Q: What does PET-MAD-S 1.6 (machine-learned potential) give for MoTa2Ti in P4/mmm?
A: The mean atomic volume is 17.3 A^3/atom.

Task: estimate the optB88-vdW result for BaSrMg2Si2 in P4mm.
Answer: density of states N(E) averaged over approximately E_F ± 0.4 eV 0.150 states/eV per atom

Q: What does PBEsol give for W5GeSi4 in P4/mmm?
A: The lowest q = 0 optical phonon frequency ν_opt (minus sign if imaginary) is 19.15 cm^-1.

Q: What does GLLB-SC give for Al2GaP3 in P3m1 (under 2 GPa pressure)?
A: The calculated electronic band gap is 2.61 eV.

Task: estimate the HSE06 result for Hg3SSe2 in I-4m2.
Answer: calculated electronic band gap 0.00 eV

Q: What does r²SCAN give for Cd5SeTe4 in R3m?
A: The conduction-band effective mass is 0.10 m₀.

Task: estimate the r²SCAN result for InP in P6_3/mmc (under 2 GPa pressure) (remark: without LO-TO splitting).
Answer: highest Γ-point phonon frequency 273 cm^-1
Experimentally, InP (zinc blende (B3), F-43m) at ambient pressure has a highest zone-centre phonon of 306.9 cm⁻¹ (confocal micro-Raman).

Q: What does MACE-MPA-0 (machine-learned potential) give for AlB2-type ZrB2?
A: The E_f is -1.00 eV atom⁻¹.
Measurements on it find a formation enthalpy of -310 kJ/mol (298 K, vapour pressure).

Task: estimate the HSE06 result for MgSrO2 in P3_121 (in the BaMgO2 lattice).
Answer: lowest q = 0 optical phonon frequency ν_opt (minus sign if imaginary) 57.75 cm^-1

Task: estimate the r²SCAN result for Sr3MgO4 in Cmmm.
Answer: average ε_∞ 3.553 and directionally averaged long-wavelength refractive index 1.885

Task: estimate the rVV10 result for SnGeSeTe in P21/m (-1% uniaxial strain along [010]).
Answer: total energy per atom referenced to zero strain 0.389 meV atom⁻¹ and tension-positive uniaxial stress -0.427 GPa

Q: What does r²SCAN give for CdSrBaTeO6 in Cm?
A: The E_f is -2.16 eV atom⁻¹.

Task: estimate the evGW0@r2SCAN result for InGa2BP4 in R3m (+1% biaxial strain in the (0001) plane, other dimensions held).
Answer: calculated electronic band gap 0.93 eV

Q: What does r2SCAN+rVV10 give for Sc3AlPb in Pm-3m?
A: The calculated electronic band gap is 0.00 eV.

Q: What does PBEsol give for TiAg2 in I4/mmm?
A: The lowest q = 0 optical phonon frequency ν_opt (minus sign if imaginary) is 155.6 cm^-1.

Q: What does PBEsol give for TaSi in Pnma (remark: without LO-TO splitting)?
A: The highest Γ-point phonon frequency is 442 cm^-1.